[DFT-r2SCAN] Cs₂VI₃F (space group Immm, orthorhombic), +3% uniaxial strain along [010], other dimensions held: calculated bandgap = 1.04 eV
[DFT-r2SCAN] Sb2Se2Te (space group R-3m), -3% uniaxial strain along [11-20], other dimensions held: calculated bandgap = 0.38 eV
[HSEsol] BaMg₂O₃ (space group Immm, orthorhombic), -2.25% biaxial strain in the (010) plane: calculated bandgap = 4.60 eV
[DFT-HSE06] NaInGeO₄ (space group I4̄, tetragonal): calculated bandgap = 4.16 eV
[DFT-PBEsol] Al4NP2As (space group Pmm2), +0.5% uniaxial strain along [001]: calculated bandgap = 0.73 eV
[r2SCANh] ordered MgSe₀.₅Te₀.₅ (space group I4̄2d, tetragonal): calculated bandgap = 3.50 eV
[r2SCAN+D3(BJ)] BaAgI₂Br (space group C2, monoclinic): calculated bandgap = 3.38 eV
[revPBE0] GaS (space group R3̄m, rhombohedral), -2% uniaxial strain along [11-20]: calculated bandgap = 3.15 eV [lab value: GaS (3-layer polytype, R-3m): band gap 2.55 eV (film, room-temperature photoluminescence)]
[DFT-PBEsol] orthorhombic CrB, +1.2% shear strain between [100] and [010]: calculated bandgap = 0.00 eV [lab value: unstrained CrB (orthorhombic, Bf type, Cmcm): band gap 0 eV (metallic, no gap)]
[DFT-PBEsol] A15 Fe (space group Pm-3n), +2.4% biaxial strain in the (001) plane: calculated bandgap = 0.00 eV [lab value: unstrained Fe (Im-3m): band gap 0 eV (a metal, no gap)]
[HISS] VWO₅ (space group Amm2, orthorhombic) (remark: doubtful): calculated bandgap = 0.83 eV
[r2SCAN0] ScGaAl₂N₄ (space group P3m1, trigonal): calculated bandgap = 5.07 eV
[DFT-PBEsol] RbAsSe₃ (space group Immm, orthorhombic): calculated bandgap = 0.00 eV
[DFT-HSE06] Ga₇P₂As₃Sb₂ (space group R3m, rhombohedral): calculated bandgap = 0.34 eV
[DFT-HSE06] MgHgSn₂As₃P (space group P1, triclinic): calculated bandgap = 0.63 eV
[DFT-HSE06] Ti₅Pt₃ (space group Cmmm, orthorhombic): calculated bandgap = 0.00 eV
[PBEsol+DMFT] GeCu2O4 (space group Fddd), +2% biaxial strain in the (110) plane, other dimensions held: calculated bandgap = 3.37 eV
[DFT-HSE06] HfPtNiCu (space group Pmmm, orthorhombic): calculated bandgap = 0.00 eV
[DFT-HSE06] HfSiO4 (space group I41/amd), -3% uniaxial strain along [110], other dimensions held: calculated bandgap = 7.33 eV [lab value: unstrained HfSiO4 (amorphous): band gap 6.0 eV]
[DFT-r2SCAN] LaCo₂NiCu₂ (space group Cccm, orthorhombic): calculated bandgap = 0.00 eV
[LAK] CoAuSn (space group I4/mmm): calculated bandgap = 0.00 eV
[PBEsol+U] Ba₃Ti₂O₇ (space group Fmm2, orthorhombic), -2.25% uniaxial strain along [010], other dimensions held: calculated bandgap = 2.78 eV
[DFT-HSE06] Ti₃Ru₂CoAl₃ (space group P6̄2m, hexagonal): calculated bandgap = 0.00 eV
[GW (G₀W₀@r2SCAN)] AsSI (space group P3m1): calculated bandgap = 2.11 eV
[BEEF-vdW] CrAlH₆ (space group R3̄, rhombohedral): calculated bandgap = 1.41 eV
[PBE0] InGa2Al2Sb5 (space group R3m): calculated bandgap = 1.37 eV
[B1WC] pyroxene-type BiGaO₃: calculated bandgap = 3.05 eV
[BLYP] Al2Hf2O7 (space group C2/m): calculated bandgap = 3.89 eV
[DFT (LDA)] Se (space group C2/m): calculated bandgap = 0.00 eV [lab value: Se (hexagonal, P3121): band gap 1.74 eV (300 K)]
[DFT-HSE06] BaMgCdSb₂ (space group F222, orthorhombic): calculated bandgap = 0.43 eV
[DFT-r2SCAN] Ag₂SbGaO₄ (space group P3̄m1, trigonal): calculated bandgap = 0.32 eV
[r2SCAN+rVV10] h-BN: calculated bandgap = 4.72 eV [lab value: band gap 5.96 eV (hexagonal, indirect)]